Computed values

formula, space group, case, theory, remark, result, measured
monoclinic Ga₂AlP₃, Cm, +2% (010) biaxial strain, PBEsol+D3(BJ), -, effective mass of electrons 0.28 m0, -
orthorhombic U₂CoPtPb, Pmc2₁, -, PET-OMat-S (machine-learned potential), -, lowest zone-center optical phonon frequency (negative if imaginary) 43.99 cm⁻¹, -
hexagonal U₂Ta, P6/mmm, -, HSE, -, cell volume per atom 18.9 Å^3/atom, -
tetragonal Au₅Al, P4/mmm, -, PET-OMat-S (machine-learned potential), doubtful: it relaxed to a cell whose proportions differ from the given one's by over 8%, formation energy per atom -0.16 eV atom⁻¹, -
monoclinic Al₃GaO₄, C2, -, GGA-PBEsol, doubtful, effective mass of electrons 0.87 m0, -
Ti2Ta2Nb2C3, C2/m, -, MACE-MPA-0 (machine-learned potential), without LO-TO splitting, maximum zone-center phonon frequency (no LO-TO splitting) 607 cm⁻¹, -
tetragonal Sn₃SeTe₂, I4/mmm, under 3 GPa, r²SCAN, -, a-axis lattice constant 4.347 Å; lattice parameter c 18.40 Å; D_calc 6.593 g/cm^3; average nearest-neighbor distance 3.011 Å; shortest Sn–X distance (X in the first shell) 2.946 Å; longest Sn bond length in the first coordination shell 3.150 Å, -
tetragonal MgCdTe₂, P4/mmm, -, v2-sregTM, -, calculated band gap Eg 0.00 eV, -
tetragonal Y₆CuAuAl₄, I4/mmm, -, GGA-PBEsol, -, lowest zone-center optical phonon frequency (negative if imaginary) 39.40 cm⁻¹, -
orthorhombic Li₃BiSe₄, Cmmm, -, HSE, doubtful: it includes the strain energy of another functional's geometry, formation energy per atom -0.69 eV atom⁻¹, -
trigonal RhSn₄, P3₁21, under 1.5 GPa, r²SCAN, -, a-axis lattice constant 6.791 Å; lattice parameter c 8.610 Å; D_calc 8.370 g/cm^3; average nearest-neighbor distance 2.749 Å; shortest Rh–X distance (X in the first shell) 2.717 Å; longest Rh bond length in the first coordination shell 2.842 Å, "RhSn4 (P3121) at ambient pressure: a = 6.774, c = 8.614 Å (single crystal, single-crystal X-ray diffraction)"
rhombohedral Sr₂AgO₂I, R3̄m, -, GGA-PBEsol, -, "lowest zone-center optical phonon frequency (negative if imaginary) 51.51 cm⁻¹; relative permittivity εr (electronic contribution, averaged over directions) 4.282; absorption edge at α = 10 μm⁻¹ 3.184 eV; 589 nm reflectivity 15.67 %; refractive index n (λ = 589 nm) 2.311; extinction coefficient κ (λ = 589 nm) 0.000", -
tetragonal Rb₂MnI₄, I4/mmm, -, TASK, not the ground state, calculated band gap Eg 2.76 eV, -
orthorhombic Zr₃Nb₃Ir₂, Pmm2, -, r²SCAN, -, a-axis lattice constant 5.229 Å; length of lattice vector b 5.311 Å; lattice parameter c 5.266 Å; D_calc 10.64 g/cm^3; average nearest-neighbor distance 2.685 Å; shortest Nb–X distance (X in the first shell) 2.594 Å, -
A15 Nb3Si, Pm-3n, +1.6% uniaxial strain along [001], GGA-PBEsol, -, mean density of states in a window of roughly ±0.2 eV centred on EF 1.292 states/eV per atom; uniaxial normal stress (compression negative) 3.731 GPa, -
monoclinic InAl₃STe₅, Cm, -, LDA, -, effective mass of electrons 0.30 m0, -
tetragonal LaY₂Co₂B₂O₃, I4/mmm, +1% (001) biaxial strain, GGA-PBEsol, -, mean density of states in a window of roughly ±0.2 eV centred on EF 0.357 states/eV per atom; strain energy 2.601 meV atom⁻¹; ⟨σ∥⟩ (tension positive) 3.467 GPa, -
hexagonal Pd₃Fe, P6₃/mmc, -, r2SCAN-L, -, magnetization M 1.04 μ_B/atom, Pd3Fe (Pm-3m): saturation moment per atom 1.09 μB (experimental moment per formula unit)
triclinic copper tungstate, -, -, rSCAN, -, mean density of states in a window of roughly ±0.4 eV centred on EF 0.353 states/eV per atom, -
cubic TaIrCo₄, F4̄3m, -, HISS, -, magnetization M 1.25 μ_B/atom, -
NiCo3Ge3Si, R3, -, r²SCAN, -, cell volume per atom 11.8 Å^3/atom, -
CdLa2MnO6, R3, R3 order with 71% unlike pairs, MACE-MPA-0 (machine-learned potential), -, total energy with respect to the R3̄-ordered phase 120.4 meV atom⁻¹, -
tetragonal MoRuCo₂, I4/mmm, -, GGA-PBEsol, -, mean density of states in a window of roughly ±0.2 eV centred on EF 1.147 states/eV per atom; ⟨vF⟩ 2.605 10⁵ m/s, -
orthorhombic IrCo₃Si₈, Cmmm, -, r²SCAN, -, "D_calc 6.240 g/cm^3; average nearest-neighbor distance 2.306 Å; a-axis lattice constant 7.608 Å; length of lattice vector b 10.92 Å; lattice parameter c 3.803 Å; ⟨dNN⟩ (Ir site, 8-fold coordination) 2.437 Å", -
hexagonal NaPdSb, P6₃/mmc, -, PET-OMat-S (machine-learned potential), -, bulk elastic modulus 64 GPa, -
trigonal Ge₆SSe₃Te₂, P3m1, "(0001)-plane biaxial strain: +3%, cell clamped out of plane", r²SCAN, -, mh* (harmonic average over directions) 0.389 m0; ⟨σ∥⟩ (tension positive) 3.277 GPa, -
ZrWCSi, R3m, -, MACE-MPA-0 (machine-learned potential), -, bulk elastic modulus 128 GPa, -
tetragonal Sn₂ZrO₄, P4₂/mbc, -, r2SCAN+D3(BJ)-ATM, -, formation energy per atom -2.34 eV atom⁻¹, -
trigonal BiAs₅Se₆Te₃, P3m1, -, r2SCAN+D3(BJ), -, formation energy per atom -0.06 eV atom⁻¹, -
rhombohedral Ga₈NAs₄Sb₃, R3m, -, PET-OMat-S (machine-learned potential), -, cell volume per atom 24.6 Å^3/atom, -
Zr2Ru3PdSi2Ge, Amm2, -, GGA-PBEsol, "doubtful: the average over energy may be far from the value at the Fermi level itself, and can even change the other way", mean density of states in a window of roughly ±0.2 eV centred on EF 0.645 states/eV per atom, -
cubic LiTiRhGe, F4̄3m, at the lattice parameters of LiHfRhGe, HSE, -, calculated min. direct gap 2.168 eV; mh* (harmonic average over directions) 0.776 m0, -